DFT results

Within DFT (PBEsol), a neutral Si monovacancy (site 2 of 3) in ordered TiSi0.75Ge0.25 (P2/m, no. 10) (calculated in a cell of 32 atoms) is found to have a D(E) averaged from about 0.4 eV below to about 0.4 eV above EF of 0.664 states/eV per atom.

CsCl-type TlI (110) (thickness t = 11.9 Å) was studied in DFT-LDA (remark: doubtful: it includes the strain energy of another functional's geometry), where its surface energy γ equals 0.2 J/m².

Within HSE06@PBE, Rb2SnF6 (10-10) (P-3m1, no. 164) (thickness t = 5.4 Å) is found to have a theoretical energy band gap of 7.6 eV.

A Sb-for-W substitution (next to 3 S, 2 Se and 1 Te) in ordered WS0.8Se0.4Te0.8 (Cm, no. 8) (dopant: Sb, 10%) was studied in rev-vdW-DF2 (remark: doubtful: the moment doesn't fit the electron count, so bands are partly filled on this k-mesh), where its total spin moment per cell equals 0.831 μ_B and its max. atomic spin moment ms equals 0.254 μ_B.

Ca2InN (P21/m, no. 11) was studied in DFT (PBE), where its D(E) averaged from about 0.4 eV below to about 0.4 eV above EF equals 0.277 states/eV per atom.

Within DFT (r2SCAN), MgZnGeO4 (C2/m) is found to have an average volume per atom of 11 Å^3/atom.

A neutral Ge monovacancy in ordered Ge1.5Si1.5N4 (P-6, no. 174) (28-atom host supercell, chemical potentials taken from the elemental phases) was studied in SevenNet-l3i5 (machine-learned potential), where its energy of formation equals 8.7 eV.

Within DFT (PBEsol), YSc4N5 (110) (I4/mmm, no. 139) (thickness t = 4.6 Å) is found to have a VBM depth below vacuum of 3.0 eV.

Within HSE06@PBE, MgHf2O5 (001) (Cmcm, no. 63) (thickness t = 15.5 Å) is found to have an E_vac − E_CBM of 1.5 eV.

Within DFT (PBE), a P-for-C substitution in ordered Zr0.5Ti0.5C (R-3m, no. 166) (dopant: P, 25%) is found to have a cell parameter a of 3.284 Å, a unit-cell parameter c of 16.59 Å, a mean distance between the dopant and its 6 nearest neighbours of 2.588 Å and a change in cell volume per atom of 10.89 %.

AgIn (11-20) (P3m1, no. 156) (thickness t = 9.8 Å) was studied in optB88-vdW (remark: doubtful: it includes the strain energy of another functional's geometry), where its surface energy γ equals 0.5 J/m².

Within DFT (PBEsol), Co2Ni (0001) (P-3m1, no. 164) (thickness t = 6.0 Å) is found to have a surface energy γ of 2.7 J/m².

Within optB88-vdW, ordered Al0.25Ga0.75As (Cm, no. 8) (remark: doubtful: it includes the strain energy of another functional's geometry) is found to have an enthalpy of formation of -0.4 eV/atom.

AgAl (P-6m2, no. 187) was studied in DFT (r2SCAN), where its D(E) averaged from about 0.4 eV below to about 0.4 eV above EF equals 0.242 states/eV per atom.

Within DFT (PBE), an O-for-N substitution (site 1 of 3) in ordered Hf0.6Zr0.4N (R-3m, no. 166) (dopant: O, 20%) is found to have a cell parameter a of 3.221 Å, a unit-cell parameter c of 39.87 Å, a mean distance between the dopant and its 6 nearest neighbours of 2.337 Å and a change in cell volume per atom of 0.203 %.

Within DFT (PBE), Cs2SnICl5 (I4mm, no. 107) is found to have a harmonic mean of the directional hole effective masses of 1.276 m0.

ordered Zn0.5Cd0.5Se (P3m1, no. 156) was studied in DFT (PBE), where its cell parameter a equals 4.207 Å and its unit-cell parameter c equals 13.92 Å.

Within DFT (PBEsol), In2Ga3As2N3 (C2, no. 5) is found to have an incompressibility of 109 GPa.

A Bi-for-Os substitution in RbOs2O6 (I41/amd, no. 141) (1 in every 8 substituted) was studied in DFT (PBEsol) (remark: doubtful: the average over energy may be far from the value at the Fermi level itself, and can even change the other way), where its D(E) averaged from about 0.4 eV below to about 0.4 eV above EF equals 0.601 states/eV per atom.

Within DFT (r2SCAN), Zr4CN3 (010) (C2/m, no. 12) (thickness t = 4.8 Å) is found to have a vacuum work function of 3.5 eV.

Within DFT (PBE), Cs2NiPd2Se4 (Fmmm, no. 69) is found to have a mean separation ⟨d⟩ between palladium and its 4 closest neighbors of 2.492 Å.

Within TPSS, tetragonal SiS2 (110) (I-42d, no. 122) (thickness t = 7.6 Å) is found to have an E_vac − E_CBM of 4.3 eV.

Cd2ZnS3 (Imm2, no. 44) was studied in DFT (PBEsol), where its theoretical largest eigenvalue gap in the neighborhood of the Fermi level equals 1.167 eV and its theoretical energy gap between occupied and unoccupied states equals 1.167 eV.

An Al-for-C substitution (site 5 of 5) in C5Si (P3m1, no. 156) (+0.75% biaxial strain in the (0001) plane (cubic {111}), 1 in 45 substituted) was studied in SevenNet-0 (machine-learned potential), where its energy of substitution equals 1.2 eV.

WTaS2Se2 (P3m1, no. 156) was studied in optB88-vdW, where its D(E) averaged from about 0.4 eV below to about 0.4 eV above EF equals 0.355 states/eV per atom.

Within PET-MAD-S 1.6+D3(BJ) (machine-learned potential), Sb2SeSTe (P2/m, no. 10) is found to have an average volume per atom of 28 Å^3/atom.

elpasolite Cs2KScCl6 (110) (thickness t = 7.8 Å) was studied in DFT (PBE), where its VBM depth below vacuum equals 6.5 eV.

Measurements on undoped HfSe2 (P-3m1) find a band gap of 1.0 eV (295 K, scanning tunnelling spectroscopy). Within vdW-DF-cx, neutral H in an interstitial position in 1T-HfSe2 (biaxially strained by +0.8% in the (0001) plane, cell of 27 atoms) is found to have a theoretical largest eigenvalue gap in the neighborhood of the Fermi level of 0.364 eV and a theoretical energy gap between occupied and unoccupied states of 0.000 eV.

Within DFT (PBE), the (110) surface of LiMgPdHg (F-43m) (9.2 Å film) is found to have a mean NN distance of 2.767 Å, a slab thickness between the outermost nuclei of 7.441 Å and a minimum interatomic distance of 2.728 Å.

Within DFT (PBE), a two-dimensional crystal of InGa5S6 is found to have a mean NN distance of 2.373 Å, a geometric thickness (center to center of the outermost atoms) of 4.733 Å, a cell parameter a of 6.364 Å, a mean separation ⟨d⟩ between indium and its 4 closest neighbors of 2.554 Å and a mean separation ⟨d⟩ between gallium and its 4 closest neighbors of 2.402 Å.

In3AlB2P3Sb3 (P31m, no. 157) was studied in DFT (PBEsol), where its average electron effective mass equals 0.18 m0.

CdSn5O6 (Pm, no. 6) was studied in LDA (VWN), where its D(E) averaged from about 0.4 eV below to about 0.4 eV above EF equals 0.101 states/eV per atom.